DFT results

When V2SiO7 (I-4) is calculated with PBE, the volume per atom is 29.9 Å³/atom.

We ran r2SCAN on ordered Na0.4Li0.6BO2 (I-4) and found that its volume per atom is 7.7 Å³/atom.

When TiRuTe (F-43m) is calculated with r2SCAN, the volume per atom is 18.9 Å³/atom.

When zavaritskite (bismuth oxyfluoride) (P4/nmm) is calculated with PBEsol, the volume per atom is 14.3 Å³/atom. As measured, it has a volume of 14.66 Å³/atom (diffraction).

We ran r2SCAN on GaHfPt2 (Cmcm) and found that its volume per atom is 16.6 Å³/atom.

When In2PdS4 (I4/m) is calculated with r2SCAN+rVV10, the volume per atom is 22.8 Å³/atom.

When Sc2AuCsS4 (P-3m1) is calculated with r2SCAN, the volume per atom is 24.4 Å³/atom.

We ran r2SCAN+rVV10 on K2TcBr6 (Fm-3m) and found that its volume per atom is 30.2 Å³/atom.

We ran r2SCAN on chalcopyrite BeSiP2 and found that its volume per atom is 16.7 Å³/atom.

We ran PBEsol on ZnBe2Ti (R-3m) and found that its volume per atom is 11.5 Å³/atom.

When In2Se2S (R-3m) is calculated with r2SCAN+rVV10, the volume per atom is 24.5 Å³/atom.

We ran rev-vdW-DF2 on zirconium monochloride (P-3m1) and found that its volume per atom is 22.0 Å³/atom. In the lab, ZrCl (R-3m) shows a volume of 22.37 Å³/atom (diffraction).

When CuNpPO (P4/nmm) is calculated with r2SCAN, the volume per atom is 14.8 Å³/atom. Experiment gives it a volume of 14.57 Å³/atom (100 K, diffraction).

When strontium orthosilicate (I4/mmm) is calculated with r2SCAN, the volume per atom is 12.0 Å³/atom.

When BeMgCaN2 (P4/nmm) is calculated with r2SCAN+rVV10, the volume per atom is 14.4 Å³/atom.

We ran r2SCAN+rVV10 on Ir2BaAs2 (P3221) and found that its volume per atom is 21.4 Å³/atom.

We ran r2SCAN on dicalcium plumbide (Pnma) and found that its volume per atom is 32.6 Å³/atom.

We ran r2SCAN on HfV2Sn (Fm-3m) and found that its volume per atom is 17.9 Å³/atom.

When Mo3K2Se3 (P-6m2) is calculated with r2SCAN, the volume per atom is 24.6 Å³/atom.

We ran r2SCAN on BiSnCd (C2/m) and found that its volume per atom is 35.5 Å³/atom.

When NaOH (I4/mmm) is calculated with r2SCAN+rVV10, the volume per atom is 17.4 Å³/atom. In experiments on NaOH (P21/m), the volume is 10.98 Å³/atom (diffraction).

When antiperovskite PbSc3B is calculated with PBE, the volume per atom is 20.6 Å³/atom. When it is measured, the volume is 19.75 Å³/atom (diffraction).

When MgNiO2 (R-3m) is calculated with r2SCAN, the volume per atom is 9.2 Å³/atom.

We ran PBE on Na4O(O2) (Pmna) and found that its volume per atom is 14.7 Å³/atom.